DFT results

Se3 Te1 Zr2 in Cm | vdW-DF3-opt2 | V/N: 22.6 Å³/atom
HfGeO4 in I41/amd | HSE | V/N: 11.6 Å³/atom; vs measured: HfGeO4 (I41/a): volume = 10.34 Å³/atom (diffraction)
Bi1 Sc2 Se1 in C2/m | optPBE-vdW | V/N: 24.0 Å³/atom
In4Al2P3Sb2As in R3 | GGA-PBEsol | V/N: 26.8 Å³/atom
Cd2 Hg1 Te6 Zn3 in Cm | GGA-PBEsol | V/N: 31.0 Å³/atom
Cu2 Ga4 P2 S1 Se3 in C2 | r²SCAN | V/N: 20.7 Å³/atom
Ge2 Ir2 La1 in P4/nmm | MACE-MPA-0 (machine-learned potential) | V/N: 19.1 Å³/atom
Ga1 Li1 S1 Se1 in I212121 | GGA-PBEsol | V/N: 21.6 Å³/atom
Fe1 S1 Te1 in P2/m | GGA-PBEsol | V/N: 17.3 Å³/atom
Ga1 Mg1 Ni1 Sr1 in R3m | r²SCAN | V/N: 23.3 Å³/atom
Ga2 N2 O1 S1 Zn2 in Pm | HSEsol | V/N: 13.1 Å³/atom
PdNiSn in P21/m | r²SCAN | V/N: 15.6 Å³/atom
Cs4CuAgAs2 in C2/m | PET-MAD-S 1.6 (machine-learned potential) | V/N: 36.1 Å³/atom
TaPtSi in Pnma | GGA-PBEsol | V/N: 14.9 Å³/atom
Hg2 S3 Te1 Zn2 in P3m1 | r²SCAN | V/N: 24.7 Å³/atom
Al4 As1 P1 Sb2 in Cm | r²SCAN | V/N: 25.3 Å³/atom
Ag1 Au1 Pd2 Zn1 in Cmcm | PET-OMAD-S (machine-learned potential) | V/N: 15.1 Å³/atom
Mg1 Sr5 in P-62m | PET-OMat-S (machine-learned potential) | V/N: 48.4 Å³/atom
Sc2CoSiGe in C2/m | r²SCAN | V/N: 16.3 Å³/atom
Ba2 Cr1 Nb1 O6 in Fm-3m | MACE-MPA-0 (machine-learned potential) (remark: not the ground state) | V/N: 13.7 Å³/atom
As1 Bi1 K6 in P-6m2 | GGA-PBEsol | V/N: 39.9 Å³/atom
Al3 As3 Bi1 Ga1 in R3m | DFT-LDA | V/N: 24.4 Å³/atom
Ge1 Te1 in P212121 | rev-vdW-DF2 | V/N: 30.2 Å³/atom; vs measured: Ge1 Te1 (Fm-3m): volume = 26.81 Å³/atom (diffraction)
BaIrAl4 in Pmma | r²SCAN | V/N: 21.6 Å³/atom